Ba<sub>2</sub>GeO<sub>4</sub> [No. 70] | AM05 | mean atomic volume: 18.6 Å³ per atom
HfZr2NbN4 [Pmmm] | GAM | mean atomic volume: 11.8 Å³ per atom
TaCu<sub>3</sub>Zn<sub>2</sub> [No. 123] | r2SCAN | mean atomic volume: 13.2 Å³ per atom
BaTe [No. 194] | PET-OMat-S (machine-learned potential) | mean atomic volume: 44.3 Å³ per atom [observed: BaTe (Fm-3m): volume = 42.62 Å³/atom (diffraction)]
Zr<sub>2</sub>CN<sub>4</sub> [No. 164] | PBEsol | mean atomic volume: 12.3 Å³ per atom
Mo<sub>4</sub>Ni<sub>3</sub> [No. 191] | PET-OMat-S (machine-learned potential) | mean atomic volume: 13.5 Å³ per atom
HfSiO4 [I41/amd] | r2SCAN | mean atomic volume: 10.8 Å³ per atom [observed: volume = 10.73 Å³/atom (diffraction)]
FrTl<sub>2</sub>Cl<sub>3</sub> [No. 139] | PBEsol | mean atomic volume: 36.0 Å³ per atom
AlTaO<sub>4</sub> [No. 216] | PET-OMat-S (machine-learned potential) | mean atomic volume: 24.2 Å³ per atom [observed: AlTaO4 (C2/m): volume = 11.73 Å³/atom (diffraction)]
NaAu [Fm-3m] | PET-OMAD-S (machine-learned potential) | mean atomic volume: 25.4 Å³ per atom
TaVCu<sub>6</sub>Zn<sub>4</sub> [No. 139], under an applied pressure of 10 GPa | SOGGA | mean atomic volume: 11.9 Å³ per atom
Mg<sub>2</sub>YLu<sub>2</sub>In [No. 156] | MS-PBEl | mean atomic volume: 25.7 Å³ per atom
Ta3NbV2N6 [P-6] | r2SCAN+SOC | mean atomic volume: 10.7 Å³ per atom
ordered FrBa<sub>0.5</sub>Sr<sub>0.5</sub>F<sub>3</sub> [No. 225], ε<sub>biax</sub> = +1% in the (111) plane | r2SCAN | mean atomic volume: 24.1 Å³ per atom
CdZnSeTe [Pmm2], +3% biaxial strain in the (001) plane | PBEsol | mean atomic volume: 28.5 Å³ per atom
rock-salt ScS [No. 225] | SevenNet-0 (machine-learned potential) | mean atomic volume: 17.8 Å³ per atom [observed: volume = 17.23 Å³/atom (diffraction)]